When the 121Sb Mössbauer spectrum of LaRhSb (space group Pnma) is calculated with r2SCAN, the Sb Mössbauer shift δ (w.r.t. InSb) is 1.66 mm/s, the Sb quadrupole coupling constant is -2.81 mm/s, the V$_{zz}$(Sb) is 6.42 ×10²¹ V/m² and the electric field gradient asymmetry η at the antimony nucleus is 0.16.
When Mn (space group C2/m) is calculated with r2SCAN, the mean atomic volume is 14.7 Å³ per atom. When Mn (I-43m) is measured, the volume is 12.20 Å³/atom (diffraction).